First-principles data

r2SCAN gives Rb$_{3}$AuC$_{4}$N$_{4}$ in R3c, no. 161 an average ε$_{∞}$ of 2.531, a long-wavelength index of refraction (isotropic average) of 1.591 and a Δn (n$_{e}$ − n$_{o}$) of -0.009. optPBE-vdW gives B$_{2}$NAs in P$\bar{4}$m2, no. 115 (uniaxial ε_[001] = +1.6%, ε$_{⊥}$ = 0) (remark: doubtful: the gap is so narrow that the bands may be crossed or inverted) a calculated electronic band gap of 0.14 eV. When unstrained WSe2 (P63/mmc) is measured, the volume is 20.15 Å³/atom (diffraction). rev-vdW-DF2 gives 2H-tungsten(IV) selenide (biaxial ε$_{∥}$ = +0.75%, (0001) plane) a volume per atom of 20.9 Å³/atom. SevenNet-l3i5+D3(BJ) (machine-learned potential) gives cadmium orthosilicate in C2/m, no. 12 a lowest Γ-point phonon frequency excluding acoustic modes (imaginary reported as negative) of 67.79 cm-1.